DFT results

Within DFT (PBEsol), w-BN (P63mc) (+1.5% uniaxial strain along [0001]) is found to have an a of 2.540 Å, a cell parameter along the c axis of 4.268 Å, a calculated density of 3.455 g cm⁻³, an average nearest-neighbor distance of 1.561 Å, a shortest N–neighbor distance in the first coordination shell of 1.561 Å and a maximum distance from N to its first-shell neighbors of 1.599 Å. In experiments on unstrained BN (wurtzite (B4), P63mc), a = 2.55, c = 4.215 Å (X-ray powder diffraction). In experiments on unstrained BN (wurtzite, P63mc), the density is 3.487 g/cm³.
Within DFT (r2SCAN), cubic LiI is found to have a Hill shear modulus of 13.92 GPa, a Young's modulus E in the Hill approximation of 34.17 GPa, a C11 of 35.36 GPa, a C12 of 13.63 GPa and a C44 of 16.43 GPa. In experiments on LiI (Fm-3m), the shear modulus is 10.89 GPa (NaCl structure, polycrystal, 298 K, Voigt-Reuss-Hill average of single-crystal constants, from single-crystal elastic constants), the Young's modulus is 27.45 GPa (NaCl structure, polycrystal, 298 K, Voigt-Reuss-Hill average of single-crystal constants, from single-crystal elastic constants), the C11 is 28.5 GPa (single crystal, 298 K), the C12 is 14.21 GPa (NaCl type, single crystal, 295 K) and the C44 is 13.5 GPa (300 K).
SnSi2O6 (C2, No. 5) was studied in GW (G0W0 from PBE), where its calculated energy band gap equals 6.08 eV.
Within PET-OMat-S+D3(BJ) (machine-learned potential), GeSi5N8 (R-3m, No. 166) (+1.5% biaxial strain in the (0001) plane) is found to have a total energy per atom referenced to zero strain of 8.769 meV atom⁻¹ and a mean in-plane stress σ∥ (positive = tensile) of 10.62 GPa.
Within SevenNet-l3i5+D3(BJ) (machine-learned potential), BaCaZrTiO6 (F-43m) (remark: without LO-TO splitting) is found to have a top zone-centre optical mode of 830 cm^-1.
Within DFT (LDA), tetragonal K2SnCl6 (-1.5% uniaxial strain along [001]) (remark: doubtful) is found to have a harmonic mean of the directional hole effective masses of 1.453 m₀.
Within DFT (PBE), TaNiAl2 (I-4m2, No. 119) (-1.5% uniaxial strain along [001]) is found to have an a of 3.826 Å, a cell parameter along the c axis of 8.045 Å, a calculated density of 8.279 g cm⁻³, an average nearest-neighbor distance of 2.706 Å, a shortest Ta–neighbor distance in the first coordination shell of 2.706 Å and a maximum distance from Ta to its first-shell neighbors of 2.776 Å.
W3MoSe8 (P-6m2) (on the lattice of W3MoS8) was studied in DFT (PBEsol), where its electron band mass equals 0.37 m₀.
Within DFT (PBEsol), MgHg5S3Se3 (Pm, No. 6) is found to have an average volume per atom of 26.7 Å³ per atom.
Within DFT (PBE), CuCo3 (Cmmm, No. 65) (on the lattice of IrCo3) is found to have a net spin moment of 1.29 μ_B/atom.
Within DFT (PBEsol), LaFeNi4 (P-6m2, No. 187) is found to have an a of 4.956 Å, a cell parameter along the c axis of 3.915 Å, a calculated density of 8.564 g cm⁻³, an average nearest-neighbor distance of 2.497 Å, a shortest Fe–neighbor distance in the first coordination shell of 2.425 Å and a maximum distance from Fe to its first-shell neighbors of 2.425 Å.
Within DFT (PBE), pyrite-type SnO2 (Pa-3) is found to have an average volume per atom of 11.5 Å³ per atom. When SnO2 (P42/mnm) is measured, the volume is 11.92 Å³/atom (diffraction).